As measured, Si (Fd-3m) at ambient pressure has a volume of 20.02 Å³/atom (300 K, diffraction). PBEsol predicts that Si (at 3 GPa) has a volume of 19 Å³ per atom.

PBEsol gives RhAl (space group P63/mmc) a volume of 14 Å³ per atom.

r2SCAN gives PtSnO2 (space group R-3m) a density of 9.774 g/cm³, a mean distance to the nearest neighbour of 2.087 Å, a lattice constant a of 3.299 Å, a lattice constant c of 18.70 Å and a mean distance from the Sn site to its 6 nearest neighbours of 2.180 Å.

PBEsol on HSE06 bands+SOC predicts that InGaAlN3 (space group P3m1) (-1.6% biaxial strain in the (0001) plane) has an electron mobility at 300 K (mean over directions) of 1026 cm²/(V s), an electron mobility at 300 K (in the strained plane, on average) of 892.8 cm²/(V s), an electron mobility at 300 K (normal to the strained plane) of 1291 cm²/(V s), a hole mobility at 300 K (mean over directions) of 25.64 cm²/(V s), a hole mobility at 300 K (in the strained plane, on average) of 37.41 cm²/(V s) and a hole mobility at 300 K (normal to the strained plane) of 2.081 cm²/(V s).

LDA predicts that AgPt (space group P-3m1) (on the lattice of AgAl) has a theoretical band gap of 0.0 eV.

PBEsol predicts that HfTaN2 (space group P-6m2) has a volume of 11 Å³ per atom.

PBEsol gives antifluorite Li2S (space group Fm-3m) (-2.4% biaxial strain in the (111) plane) a hole mass (harmonic mean over directions) of 0.688 m_e, a shear modulus (Hill average) of 35.43 GPa, a Young's modulus (Hill average) of 85.44 GPa, an energy relative to the unstrained cell of 5.648 meV/atom and a mean in-plane stress, positive in tension of -2.615 GPa.

HSE06@PBE gives GaAl2AsP2 (space group P3m1) a theoretical smallest direct gap of 2.393 eV.

Experimentally, CaS (oldhamite, Fm-3m) has a bulk modulus of 56.7 GPa (isothermal, high-pressure XRD). PBEsol gives rock salt CaS (space group Fm-3m) (-2% uniaxial strain along [001]) a bulk modulus of 65 GPa.

WC predicts that HfZr2NbN4 (space group P-6m2) has a density of states within about 0.2 eV of the Fermi level of 0.361 states/eV per atom.

Measurements on unstrained YNbO4 (monoclinic fergusonite, C2/c) find a band gap of 4.56 eV (powder, 300 K, diffuse reflectance). PBEsol predicts that YNbO4 (space group C2/c) (on the lattice of LaNbO4) has a theoretical smallest direct gap of 3.577 eV.

optB88-vdW gives Ca2PI (space group R-3m) (at 2 GPa) a theoretical smallest direct gap of 1.775 eV.